Crystal & Symmetry & System & experimental value & Theory & Remark & Result \\
\hline
BiSb3Te6 & Cm & - & BiSb3Te6 (alloy, R-3m): band gap 0.17 eV (FTIR absorption edge) & B1WC & - & calculated smallest direct gap 0.607 eV \\
Z-phase TaCrN & P4/nmm & - & - & DFT (LDA) & - & density of states within about 0.2 eV of the Fermi level 0.346 states/eV per atom \\
VGa & Cmcm & on the lattice of TaGa & - & DFT-r2SCAN & - & lowest optical phonon at the zone centre (negative if imaginary) 36.30 cm⁻¹ \\
AgIn2GaF6 & P-3m1 & - & - & DFT (LDA) & doubtful & hole mass (harmonic mean over directions) 1.378 m_e \\
CdPtNiPb & F-43m & - & - & N12-SX & - & calculated band gap 0.00 eV \\
Cs2CdS2 & Ibam & - & - & rev-vdW-DF2 & - & formation energy -1.14 eV per atom \\
C49 HfSi2 & Cmcm & ε_biax = +1% in the (010) plane & - & DFT-HSE06 & - & lowest optical phonon at the zone centre (negative if imaginary) 106.3 cm⁻¹ \\
HfPtSi & F-43m & pressure: 10 GPa & HfPtSi (Pnma) at ambient pressure: volume 15.91 Å³/atom (diffraction) & SCAN+rVV10 & - & volume 17.2 Å³ per atom \\
Zn3Se2Te & Imm2 & +3% biaxial strain in the (001) plane, other dimensions held & - & DFT-HSE06 & - & calculated band gap 1.87 eV \\
SrNbO3 & I4/mcm & - & - & MACE-MPA-0 (machine-learned potential) & - & formation energy -2.92 eV per atom \\
Sc3HfZr2Ni6 & C2/m & ε_biax = +2% in the (001) plane & - & DFT-r2SCAN & without LO-TO splitting & highest zone-center phonon frequency 237 cm⁻¹ \\
GeO2 & Ima2 & +2% uniaxial deformation along [100] & unstrained GeO2 (rutile, P42/mnm): band gap 4.68 eV (10 K, optical absorption) & DFT-HSE06 & - & calculated smallest direct gap 5.777 eV \\
Mg2LaAs2 & P-3m1 & - & - & PET-OMat-S (machine-learned potential) & - & volume 24.4 Å³ per atom \\
K2Na2MgZn3P4 & Fmm2 & - & - & DFT-PBEsol & doubtful & static dielectric constant 15.8 \\
VRu2 & Immm & ε_biax = +1.6% in the (100) plane & - & MACE-MPA-0 (machine-learned potential) & - & lowest optical phonon at the zone centre (negative if imaginary) 38.42 cm⁻¹ \\
Cu3PSe4 & P-43m & ε_biax = +1% in the (001) plane & - & DFT-r2SCAN & without LO-TO splitting & highest zone-center phonon frequency 316 cm⁻¹ \\